DFT results

Q: What does DFT (r2SCAN) give for cubic perovskite BaBiO₃?
A: The volume is 16.7 Å³ per atom.
In the lab, BaBiO3 (C2/m) shows a volume of 16.35 Å³/atom (diffraction).

Q: What does DFT (PBEsol) give for Ba₃GaAlSn₂ (#44)?
A: The volume is 34.0 Å³ per atom.

Task: estimate the BEEF-vdW result for BaCaAg₂As₂ (#164) (-0.75% uniaxial strain parallel to [112̄0]).
Answer: volume 25.9 Å³ per atom

Task: estimate the vdW-DF3-opt1 result for HfPtGe (#62) ((010)-plane biaxial strain: +1.5%).
Answer: volume 16.8 Å³ per atom

Q: What does PET-OMat-S (machine-learned potential) give for hexagonal Cr₂N (+1% uniaxial strain parallel to [11̄00])?
A: The volume is 9.6 Å³ per atom.
In experiments on unstrained Cr2N (P-31m), the volume is 9.97 Å³/atom (diffraction).

Q: What does rVV10 give for C12H8N2Te4 (P-1) (at 2 GPa)?
A: The volume is 12.1 Å³ per atom.

Q: What does DFT (PBEsol) give for Cu₂SiSe₃ (#9)?
A: The volume is 20.3 Å³ per atom.

Q: What does SevenNet-l3i5 (machine-learned potential) give for UWN4 (P4/mmm) (+0.5% biaxial strain in the (001) plane)?
A: The volume is 11.1 Å³ per atom.

Task: estimate the PET-MAD-S 1.6 (machine-learned potential) result for SrMg₂Au₂Al₂ (#166).
Answer: volume 22.2 Å³ per atom

Task: estimate the MACE-MPA-0 (machine-learned potential) result for BaSr2CaMg4Co4Ga8 (I4/mmm).
Answer: volume 21.3 Å³ per atom

Q: What does DFT (PBEsol) give for MoGaOF2 (P4/mmm) (remark: doubtful)?
A: The volume is 13.6 Å³ per atom.

Task: estimate the DFT (PBEsol) result for PbBPO₅ (#152).
Answer: volume 11.9 Å³ per atom
Experiment gives it a volume of 11.55 Å³/atom (diffraction).